Calculated properties

When Ni2In3 (P-3m1) is calculated with DFT-PBEsol, the average volume per atom is 17 Å³/atom. In the lab, Ni2In3 (P-3m1) shows a volume of 17.65 Å³/atom (diffraction).
When BaSrTiSnO6 (Pmmm) is calculated with DFT-r2SCAN, the average volume per atom is 13 Å³/atom.
When a neutral interstitial H atom (H_i) in MoCoSi (F-43m) (24 atoms per supercell) is calculated with revPBE, the net spin magnetic moment per cell is 0.023 μB and the maximum spin magnetic moment on a single atom is 0.003 μB.
We ran DFT-PBEsol on a (100)-oriented surface of TaNb3N4 (Imm2) (4.4 Å slab) and found that its average nearest-neighbor distance ⟨d_NN⟩ is 2.094 Å, its z_max − z_min of the slab's atomic positions is 2.771 Å and its shortest nearest-neighbor distance is 2.034 Å.
We ran r2SCAN+D3(BJ) on a 2D slab of Na2H6SnO6 (R-3) (2 layers thick) and found that its IP is 6.1 eV.
We ran DFT-r2SCAN on a (10-10)-oriented surface of Lu4IrCuZn2 (R-3m) (5.5 Å slab) (remark: doubtful) and found that its density of states within about 0.2 eV of the Fermi energy is 0.759 states/eV per atom.
When RbKH2In2B2P4O18 (P1) is calculated with PBEsol+D3(BJ), the calculated E_gap is 4.1 eV.
When a (11-20)-oriented surface of hcp Pt (P63/mmc) (8.3 Å slab) is calculated with revPBE, the density of states within about 0.2 eV of the Fermi energy is 2.140 states/eV per atom.
When a Re substitutional on Cr (Re_Cr) in CrSi2 (I4/mmm) (1/9 substitution) is calculated with DFT-r2SCAN (remark: doubtful: it includes the strain energy of another functional's geometry), the energy of substitution is -0.1 eV.
When CoAuSi4 (R-3m) is calculated with PET-OMat-S (machine-learned potential), the bulk elastic modulus is 135 GPa.
We ran vdW-DF-cx on a (11-20)-oriented slab of WN (thickness of about 7 Å, with substitution of the outermost W by Cr) and found that its total magnetic moment per atom is 0.5 μB/atom.
We ran HSE06@PBE on the (100) surface of Zn3SeTe2 (Imm2) (4.2 Å film) and found that its calculated smallest direct gap is 3.314 eV.
We ran HSE06+D3(BJ) on a (0001)-oriented surface of phenacite-type Ge3N4 (7.8 Å slab) and found that its calculated E_gap is 1.8 eV.
We ran PBE+D3(BJ) on NbWSSe3 (P3m1) and found that its density of states within about 0.4 eV of the Fermi energy is 0.390 states/eV per atom.
We ran DFT-HSE06 on a neutral interstitial Cu atom (Cu_i) in HfZrTi2O8 (I-4) (24 atoms per supercell) and found that its calculated max. energy gap near E_F is 1.853 eV and its calculated energy gap between occupied and unoccupied states is 0.326 eV.
We ran DFT-PBEsol on GeSn5N8 (Pm) (remark: doubtful) and found that its E_form is 0.2 eV atom⁻¹.
We ran DFT-PBEsol on a (110)-oriented surface of anatase (TiO2) (4.0 Å slab) and found that its average nearest-neighbor distance ⟨d_NN⟩ is 1.820 Å, its z_max − z_min of the slab's atomic positions is 2.792 Å and its shortest nearest-neighbor distance is 1.781 Å.
We ran r2SCAN+rVV10 on the (10-10) surface of ZrTi2N3 (P-3m1) (5.3 Å film) and found that its E_vac − E_F is 4.2 eV.
When K4TaBiSb2O12 (I4/mmm) is calculated with DFT-PBEsol (remark: doubtful: it includes the strain energy of another functional's geometry), the E_form is -1.6 eV atom⁻¹.
We ran PBEsol+D3(BJ) on Zn2SSe (P63mc) (remark: doubtful: it includes the strain energy of another functional's geometry) and found that its E_form is -0.7 eV atom⁻¹.
We ran DFT-PBEsol on a Ge substitutional on In (Ge_In) (site 2 of 2) in In2GaAlAs4 (R3m) (12.5% Ge substitution) and found that its calculated energy gap between occupied and unoccupied states is 0.000 eV.
When Ga4Al2SbAs5 (P3m1) is calculated with DFT-HSE06, the calculated max. energy gap near E_F is 0.567 eV and the calculated energy gap between occupied and unoccupied states is 0.567 eV.
When a (010)-oriented surface of WMo (Imma) (8.9 Å slab) is calculated with PET-OMat-S (machine-learned potential), the γ_surf is 3.0 J/m^2.
When InGa4P3As2 (Cm) is calculated with DFT-PBEsol, the average volume per atom is 22 Å³/atom.
We ran DFT-PBE on a (11-20)-oriented surface of YGa2 (P6/mmm) (12.7 Å slab) and found that its E_vac − E_F is 4.3 eV.
We ran HSE06@PBE on a (001)-oriented surface of γ-LiAlO2 (4.7 Å slab) and found that its IP is 7.4 eV.
We ran DFT (LDA) on B2 MgSc (Pm-3m) and found that its density of states within about 0.2 eV of the Fermi energy is 1.306 states/eV per atom and its average Fermi velocity is 2.907 10⁵ m/s.
When BaSrTiNbO6 (F-43m) is calculated with DFT-PBEsol, the E_form is -3.1 eV atom⁻¹.
When a (11-20)-oriented surface of Li3LaCSe (P3m1) (10.1 Å slab) is calculated with HSE06@PBE, the calculated E_gap is 1.6 eV.
When a (10-10)-oriented surface of AgCu2 (P-3m1) (7.0 Å slab) is calculated with DFT-PBEsol, the γ_surf is 1.4 J/m^2.
When a (100)-oriented surface of LiFeAs (P4/nmm) (7.6 Å slab) is calculated with revPBE, the E_vac − E_F is 3.8 eV.
We ran DFT-PBE on a neutral As vacancy defect (Vac_As) in CuAu-I AlGaAs2 (32 atoms per supercell) and found that its calculated max. energy gap near E_F is 0.533 eV and its calculated energy gap between occupied and unoccupied states is 0.000 eV.